DFT results

| Compound | Symmetry | Case | observed | Method | Result |
|---|---|---|---|---|---|
| ordered Mo0.5W0.5O3 | P4mm | - | - | DFT-PBE | lattice constant a 5.314 Å |
| CsW2O6 | Fd-3m | - | a = 10.321 Å (single crystal, 250 K, synchrotron single-crystal X-ray diffraction) | DFT-PBE | lattice constant a 10.45 Å; density 6.955 g/cm³; mean distance to the nearest neighbour 2.098 Å; mean distance from Cs to its 6 nearest neighbours 3.297 Å |
| SrCu2S2 | I4/mmm | - | - | DFT-PBEsol | lattice constant a 3.736 Å; lattice constant c 12.28 Å |
| ordered BaCuP0.5Sb0.5 | P-6m2 | substitutional Te impurity at the Sb site, substitution level 1/4 | - | DFT-PBEsol | lattice constant a 4.343 Å; lattice constant c 9.392 Å; mean distance from the doped site to its 3 nearest neighbours 2.544 Å; change in volume per atom -0.120 % |
| MoSSe | P-6m2 | substitutional As impurity at the S site, substitution level 1/8 | - | PBE+D3(BJ) | lattice constant a 3.229 Å; lattice constant c 12.19 Å; mean distance from the doped site to its 3 nearest neighbours 2.537 Å; change in volume per atom -0.480 % |
| WTiMo2Te8 | Pmm2 | - | - | rev-vdW-DF2 | lattice constant a 3.569 Å; lattice constant b 13.81 Å; lattice constant c 6.216 Å |
| Na3AlP2 | C2/c | Si substituting for P, 1 in 8 | - | DFT-PBEsol | lattice constant a 9.060 Å; lattice constant b 13.33 Å; lattice constant c 5.997 Å; mean distance from the doped site to its 2 nearest neighbours 2.512 Å; change in volume per atom 1.180 % |
| B2CS | - | atomically thin sheet | - | DFT-PBE | lattice constant a 2.862 Å; mean distance to the nearest neighbour 1.708 Å; height between the outermost atoms 2.703 Å; mean distance from S to its 3 nearest neighbours 1.891 Å |
| Ti2NbCAs2 | P3m1 | substitutional Zr impurity at the Ti site (6-fold site), substitution level 1/8 | - | DFT-PBEsol | lattice constant a 3.335 Å; lattice constant c 9.244 Å; mean distance from the doped site to its 6 nearest neighbours 2.650 Å; change in volume per atom 1.534 % |
| In2GaAlSb4 | P-42m | - | - | DFT-PBE | lattice constant a 6.418 Å; lattice constant c 6.454 Å |
| TiSnS3Te | P3m1 | substitutional As impurity at the Te site, substitution level 1/4 | - | PBE+D3(BJ) | lattice constant a 3.577 Å; lattice constant c 11.93 Å; mean distance from the doped site to its 3 nearest neighbours 2.624 Å; change in volume per atom -1.435 % |
| InBP2 | P3m1 | - | - | DFT-r2SCAN | lattice constant a 3.644 Å; lattice constant c 6.309 Å; density 4.294 g/cm³; mean distance to the nearest neighbour 2.133 Å; shortest distance between two atoms 1.953 Å |
| ZnGeAs2 | R3m | - | - | DFT-PBEsol | lattice constant a 4.013 Å; lattice constant c 19.43 Å |
| Pb5SSe4 | Immm | - | - | DFT-PBE | lattice constant a 4.365 Å; lattice constant b 6.182 Å; lattice constant c 21.84 Å; density 7.800 g/cm³; mean distance to the nearest neighbour 3.069 Å; shortest distance between two atoms 3.022 Å |
| Hf2Zr2CN3 | R3m | substitutional O impurity at the N site (next to 6 Zr), substitution level 1/12 | - | DFT-r2SCAN | lattice constant a 3.243 Å; lattice constant c 31.85 Å; mean distance from the doped site to its 6 nearest neighbours 2.377 Å; change in volume per atom 0.090 % |
| TaB | - | (110)-oriented film, film thickness ~11 Å | - | DFT-PBE | lattice constant a 3.249 Å; lattice constant b 4.595 Å; mean distance to the nearest neighbour 2.257 Å; height between the outermost atoms 9.842 Å |
| ZrTi3Si8 | Amm2 | Ge substituting for Si (next to 2 Si and 4 Ti), 12.5% Ge | - | DFT-r2SCAN | lattice constant a 7.200 Å; lattice constant b 3.585 Å; lattice constant c 14.04 Å; mean distance from the doped site to its 6 nearest neighbours 2.549 Å; change in volume per atom 1.695 % |
| GeSi2N4 | R3m | substitutional Se impurity at the N site (site 1 of 4), substitution level 1/16 | - | DFT-PBEsol | lattice constant a 5.684 Å; lattice constant c 14.11 Å; mean distance from the doped site to its 4 nearest neighbours 2.285 Å; change in volume per atom 6.429 % |
| NbWS2Se2 | P-6m2 | substitutional N impurity at the Se site, dopant: N, 12.5% | - | PBE+D3(BJ) | lattice constant a 3.251 Å; lattice constant c 12.52 Å; mean distance from the doped site to its 3 nearest neighbours 1.995 Å; change in volume per atom -0.642 % |
| KAuC2N2 | R-3 | substitutional Na impurity at the K site (site 1 of 2), substitution level 1/6 | - | DFT-PBE | lattice constant a 7.388 Å; lattice constant c 26.40 Å; mean distance from the doped site to its 6 nearest neighbours 2.634 Å; change in volume per atom -4.191 % |
| SrIn2Ag | P4/mmm | - | - | DFT-PBEsol | lattice constant a 3.528 Å; lattice constant c 7.914 Å; density 7.166 g/cm³; mean distance to the nearest neighbour 3.080 Å; mean distance from In to its 5 nearest neighbours 3.008 Å |
| ordered HgS0.5Te0.5 | P3m1 | substitutional Ga impurity at the Hg site (next to 1 S and 3 Te), substitution level 1/18 | - | DFT-PBEsol | lattice constant a 4.386 Å; lattice constant c 7.156 Å; mean distance from the doped site to its 4 nearest neighbours 2.544 Å; change in volume per atom -0.534 % |
| Mg3SeTe2 | C2/m | - | - | DFT-r2SCAN | lattice constant a 21.26 Å; lattice constant b 4.096 Å; lattice constant c 7.097 Å; β of the conventional cell 109.4 ° |
| Ta2O5 | - | (010)-oriented film, film thickness ~13 Å | - | DFT-PBEsol | lattice constant a 3.845 Å; lattice constant b 3.863 Å; mean distance to the nearest neighbour 1.929 Å; height between the outermost atoms 11.02 Å |
| RbSO2F | P2_1/m | - | a = 7.175, b = 5.859, c = 4.842 Å (on the paper's own axes) | DFT-PBEsol | lattice constant a 4.727 Å; lattice constant b 5.928 Å; lattice constant c 7.114 Å; density 2.931 g/cm³; mean distance to the nearest neighbour 1.832 Å; β of the conventional cell 106.7 ° |
| BaGaGeH | Cm | (11-20) biaxial strain, ε∥ = +4.5% | - | DFT-PBE | lattice constant a 7.917 Å; lattice constant b 4.313 Å; lattice constant c 5.465 Å |
| HfTaNbC3 | Imm2 | substitutional N impurity at the C site (site 2 of 3), dopant: N, 16.7% | - | DFT-PBEsol | lattice constant a 3.163 Å; lattice constant b 4.499 Å; lattice constant c 9.505 Å; mean distance from the doped site to its 6 nearest neighbours 2.285 Å; change in volume per atom -0.595 % |
| D022 TaAl3 | - | - | a = 3.842, c = 8.553 Å (D022), density = 7.02 g/cm³ (298 K) | DFT-PBE | lattice constant a 3.861 Å; lattice constant c 8.573 Å; density 6.804 g/cm³; mean distance to the nearest neighbour 2.730 Å; shortest distance between two atoms 2.730 Å |
| α-TiCl3 | - | - | a = 6.12, c = 17.5 Å (α, BiI3 type) | r2SCAN+D3(BJ) | lattice constant a 5.968 Å; lattice constant c 17.45 Å |
| TiTa3Al2C2 | P3m1 | Ge substituting for C (next to 6 Ta), 1 in 8 | - | DFT-r2SCAN | lattice constant a 3.114 Å; lattice constant c 13.98 Å; mean distance from the doped site to its 6 nearest neighbours 2.375 Å; change in volume per atom 3.602 % |
| MgSnSSe | R3m | substitutional Cu impurity at the Mg site, substitution level 1/7 | - | DFT (LDA) | lattice constant a 3.894 Å; lattice constant c 19.52 Å; mean distance from the doped site to its 6 nearest neighbours 2.736 Å; change in volume per atom -1.414 % |
| cubic BN | - | - | a = 3.615 Å (zincblende, 298 K), density = 3.43 g/cm³ (c-BN, diamond-like) | DFT-PBEsol | lattice constant a 3.608 Å; density 3.511 g/cm³; mean distance to the nearest neighbour 1.562 Å; mean distance from B to its 4 nearest neighbours 1.562 Å |